Simulation summary

formula & space group & case & theory & result & measured \\
\hline
Mo2SeTe3 & P3m1, no. 156 & point defect P_Se, 1-in-4 replacement & rev-vdW-DF2 & lattice constant a 3.481 angstrom; c-axis length 13.57 angstrom; average distance from the impurity site to the 3 nearest atoms 2.426 angstrom; volume change per atom -1.297 % & - \\
Sn7ZnO8 & Pmm2 & N substituting for O (site 6 of 6), 6.25% N & r2SCAN+D3(BJ) & lattice constant a 3.838 angstrom; b-axis lattice constant 7.506 angstrom; c-axis length 9.396 angstrom; average distance from the impurity site to the 4 nearest atoms 2.172 angstrom; volume change per atom -1.424 % & - \\
TaMoS2Se2 & P-6m2, no. 187 & point defect P_S, 1-in-8 replacement & PBE+D3(BJ) & lattice constant a 3.295 angstrom; c-axis length 12.21 angstrom; average distance from the impurity site to the 3 nearest atoms 2.462 angstrom; volume change per atom -0.457 % & - \\
Pd2GeSi & P21/m, no. 11 & - & PBEsol & lattice constant a 5.667 angstrom; b-axis lattice constant 3.473 angstrom; c-axis length 6.175 angstrom; lattice angle β of the conventional cell 90.09 ° & - \\
intermetallic Zr3Ag & P4/mmm, no. 123 & -1% biaxial strain in the (001) plane & PBEsol & lattice constant a 4.301 angstrom; c-axis length 4.401 angstrom & unstrained Zr3Ag (P4/mmm): a = 4.566, c = 3.986 Å (diffraction) \\
AlGa4As5 (aluminum gallium arsenide) & I-4, no. 82 & point defect Sn_As (next to 4 Ga), 1-in-15 replacement & r2SCAN & lattice constant a 9.038 angstrom; c-axis length 5.676 angstrom; average distance from the impurity site to the 4 nearest atoms 2.576 angstrom; volume change per atom 1.791 % & - \\
MgCd2Zn3O6 (magnesium cadmium zinc oxide) & P3m1, no. 156 & - & LDA & lattice constant a 3.283 angstrom; c-axis length 16.31 angstrom & - \\
TiCoSi & P-62m & Ge substituting for Si (next to 6 Co and 3 Ti), 16.7% Ge & PBE & lattice constant a 6.030 angstrom; c-axis length 3.746 angstrom; average distance from the impurity site to the 9 nearest atoms 2.495 angstrom; volume change per atom 1.150 % & - \\
GeSi2C2Sn & P3m1, no. 156 & - & PBE & lattice constant a 3.523 angstrom; c-axis length 8.816 angstrom & - \\
In5P3As2 & I-4m2, no. 119 & point defect Si_In (site 2 of 3), 10% Si doping & PBEsol & lattice constant a 4.213 angstrom; c-axis length 29.13 angstrom; average distance from the impurity site to the 4 nearest atoms 2.347 angstrom; volume change per atom -2.229 % & - \\
GeSi5 & P-3m1, no. 164 & - & PBEsol & lattice constant a 3.852 angstrom; c-axis length 19.08 angstrom & - \\
rock-salt ZnO & Fm-3m, no. 225 & point defect F_O, 1-in-16 replacement & PBE & lattice constant a 4.362 angstrom; average distance from the impurity site to the 6 nearest atoms 2.282 angstrom; volume change per atom 2.327 % & - \\
ZnFe2O4 & I41/amd & Co substituting for Fe, 1 in 8 & PBE & lattice constant a 5.943 angstrom; c-axis length 8.551 angstrom; average distance from the impurity site to the 6 nearest atoms 1.949 angstrom; volume change per atom -1.607 % & - \\
Ti3Co3GeSi2 & P-62m, no. 189 & - & LDA & lattice constant a 5.917 angstrom; c-axis length 3.704 angstrom & - \\
Y3ScO6 (yttrium scandium oxide) & R3, no. 146 & point defect La_Y (site 3 of 3), 1-in-9 replacement & PBE & lattice constant a 5.726 angstrom; c-axis length 14.96 angstrom; average distance from the impurity site to the 6 nearest atoms 2.451 angstrom; volume change per atom 1.222 % & - \\
Cu2GaAlS4 & I-4 & under +2.25% of biaxial strain in the (001) plane & PBE & lattice constant a 5.494 angstrom; c-axis length 10.34 angstrom & - \\